V4SiO10 (P42/m) by r2SCAN+U → G 139 GPa, Young modulus 357 GPa
pre-perovskite TiPbO3 by r2SCAN+rVV10 → volume 14.4 Å³ per atom [experimental value: volume = 14.65 Å³/atom (293 K, diffraction)]
Fe12CsSi16O48 (C2) by r2SCAN+U+rVV10 → magnetization M 0.01 μB per atom
NiBaTe3 (Pm-3m) by r²SCAN → ρ 6.60 g/cc, energy above the lowest-energy combination of other phases 264 meV atom⁻¹, cohesive energy (E_coh) 3.42 eV/atom, N(EF) 0.67 per eV per atom